{"formula": "Mg3Al2P4", "sg": "C2/c", "xc": "DFT (r2SCAN)", "median energy of the optical transitions [eV]": 4.893}
{"formula": "Zr2WTi2C5", "sg": "R3m", "case": "R3m order with 12% unlike pairs", "xc": "PET-MAD-S 1.6 (machine-learned potential)", "shear modulus (Hill average) [GPa]": 165.9, "Young's modulus (Hill average) [GPa]": 404.6, "highest zone-centre vibration of the computed cell [cm⁻¹]": 707.4, "energy relative to the R-3m order with 0% unlike pairs [meV/atom]": 2.890, "Poisson's ratio (Hill average)": 0.220, "longitudinal speed of sound in a polycrystal [km/s]": 7.768}
{"formula": "SnPb₇Se₄Te₄", "sg": "Pm", "case": "-0.8% biaxial strain parallel to (010)", "xc": "r2SCAN+rVV10", "longest distance from Sn to its first shell of neighbours [Å]": 3.246, "strain normal to the (010) plane [%]": 0.545}
{"formula": "RaSrSTe", "sg": "R3m", "xc": "PET-MAD-S 1.6+D3(BJ) (machine-learned potential)", "elastic constant C44 [GPa]": 28.82, "Poisson's ratio (Hill average)": 0.300, "longitudinal speed of sound in a polycrystal [km/s]": 3.457, "transverse speed of sound in a polycrystal [km/s]": 1.846, "elastic Debye temperature [K]": 186.1}
{"formula": "CoPt₃", "sg": "Pm3̄m", "case": "+1% biaxial strain parallel to (110)", "xc": "DFT (PBEsol)", "density of states within about 0.2 eV of the Fermi level [states/eV per atom]": 1.379, "mean Fermi velocity [10⁵ m/s]": 3.267, "spin polarisation near the Fermi level [%]": -42.40, "largest spin moment on one atom [μB]": 2.045, "energy relative to the unstrained cell [meV/atom]": 3.393, "mean in-plane stress, positive in tension [GPa]": 4.537, "measured": "unstrained CoPt3 (Pm-3m): ordered moment 1.64 μB (for Co, polarized neutron diffraction)"}
{"formula": "orthorhombic Mo₂C", "xc": "DFT (PBEsol)", "density of states within about 0.4 eV of the Fermi level [states/eV per atom]": 0.561}
{"formula": "HfMnIr₂Co₂Al₂", "sg": "P4̄m2", "xc": "SOGGA", "net magnetic moment [μB/atom]": 0.62}
{"formula": "Ru3CoNi4", "sg": "P4/mmm", "xc": "OFR2", "net magnetic moment [μB/atom]": 0.36}
{"formula": "Ga3In3P2Sb4", "sg": "Cm", "case": "-3% biaxial strain in the (001) plane", "xc": "vdW-DF-cx", "remark": "doubtful: so small a gap may close between the k-points", "calculated band gap [eV]": 0.02}
{"formula": "CaRhCoP₂", "sg": "I4̄m2", "case": "under 12 GPa", "xc": "DFT (r2SCAN)", "net magnetic moment [μB/atom]": 0.20}
{"formula": "TiC", "sg": "P6₃/mmc", "case": "under 2 GPa", "xc": "WC", "calculated band gap [eV]": 0.00}
{"formula": "SrAg6As2", "sg": "P4/mmm", "xc": "OFR2", "volume [Å³/atom]": 19.4}